{"formula": "LiScNiSi", "sg": "F-43m", "case": "neutral V_Ni, 32-atom cell, from the pure elements", "xc": "BLYP", "remark": "doubtful: it includes the strain energy of another functional's geometry", "formation energy E_f [eV]": 1.8}
{"formula": "Ta2MoGa (110) surface", "sg": "P4/mmm", "case": "7.0 Å film", "xc": "PBEsol", "WF [eV]": 5.0}
{"formula": "wolframite-type gallium tantalate", "sg": "P2/c", "case": "Fe_Ga, 1 in 4", "xc": "r2SCAN", "net spin magnetic moment per cell [μB]": 5, "max. atomic spin moment ms [μB]": 4.048}
{"formula": "hafnon (hafnium orthosilicate)", "case": "Cd_Hf, 1 in 6", "xc": "PET-OMat-S (machine-learned potential)", "substitutional energy [eV]": 11.8}
{"formula": "Pt4AuSn (001) surface", "sg": "P21/m", "case": "20.8 Å film", "xc": "SevenNet-l3i5 (machine-learned potential)", "surface energy [J m⁻²]": 0.8}
{"formula": "Ti2Nb", "case": "(001)-oriented film, about 13 Å thick", "xc": "r2SCAN", "calculated Eg [eV]": 0.0}
{"formula": "alpha-molybdic oxide", "xc": "rVV10+SOC", "calculated maximum bandgap in the neighbourhood of the Fermi energy [eV]": 1.841, "calculated occupied-unoccupied gap [eV]": 1.841, "observed": "band gap = 3.2 eV (orthorhombic alpha-MoO3)"}
{"formula": "Ir2Co (100) surface", "sg": "C2/m", "case": "18.6 Å film", "xc": "HSE06", "magnetic moment per atom [μB per atom]": 1.0}